DFT results

When LaPtPb2Si in I4mm (-1.2% uniaxial strain along [110]) is calculated with hybrid DFT (HSE06), the calculated VBM–CBM gap is 0.00 eV.
We ran hybrid DFT (HSE06) on Ba3In2O6 in I4/mmm and found that its calculated VBM–CBM gap is 2.10 eV. When it is measured, the band gap is 2.8 eV (tetragonal, powder).
We ran HSE12s on ScPt2Hg in P4/mmm and found that its calculated VBM–CBM gap is 0.00 eV.
We ran evGW@r²SCAN on ordered Si0.5Sn0.5 in P-3m1 (remark: doubtful) and found that its calculated VBM–CBM gap is 0.78 eV.